SrTa3C6 [R3m] / GGA-PBE / cell volume per atom 12.6 Å3/atom
MnP-type NiGe, (001)-oriented surface, thickness t = 5.8 Å / LDA / work function 4.51 eV
WC-type NbN, (11-20)-oriented surface, thickness t = 8.9 Å / RPBE / work function 3.92 eV [experiment: NbN (phase not stated): work function 3.92 eV]
KMgBi [P4/nmm], (100) surface, 12.2 Å film / BLYP / valence band maximum below the vacuum level 2.93 eV
HfMoN2 [P-6m2] / RPBE / electronic DOS in a window of about ±0.4 eV centered on the Fermi energy 0.429 states/eV per atom
NbO [Pm-3m], neutral hydrogen interstitial, O-rich environment, 24 atoms per supercell / MACE-MPA-0 (machine-learned potential) / energy of formation 0.25 eV
TiNbC [P3m1], (11-20)-oriented surface, thickness t = 7.6 Å / PET-MAD-S 1.6 (machine-learned potential) / E_surf 3.20 J/m^2
CuPt-ordered GaP0.5As0.5 [R3m] / PET-OMAD-S (machine-learned potential) / cell volume per atom 21.4 Å3/atom
4H-Ge, (0001)-oriented surface, film thickness: 20.0 Å, termination: H / HSEsol / electron affinity (EA) 3.83 eV
AgFeAs [P4/nmm] / GGA-PBE / heat of formation 0.01 eV/atom
Mn3Ir [P63/mmc], (0001)-oriented surface, thickness t = 4.0 Å / GGA-PBE (remark: doubtful) / average nearest-neighbour interatomic distance 2.347 angstrom / film thickness (nucleus to nucleus) 1.988 angstrom / closest atom–atom distance 2.312 angstrom
3R-MoS2 / HSE06@PBE / theoretical band gap 1.35 eV
InAl3O6 [R3], N substituting for O (3-fold site), 16.7% N / SCAN / total magnetization of the cell 1 μB / maximum local spin moment 0.295 μB
rock-salt CsF [Fm-3m] / GGA-PBE / theoretical lowest direct band-gap energy E_dir 5.748 eV
Ta2NbCo9 [P-3m1], (0001)-oriented surface, thickness t = 6.3 Å / GGA-PBE / work function 4.93 eV
Nb5Se4 [I4/m] / GGA-PBEsol / a 9.856 angstrom / c 3.398 angstrom [experiment: a = 9.852 Å (298 K, powder X-ray diffraction)]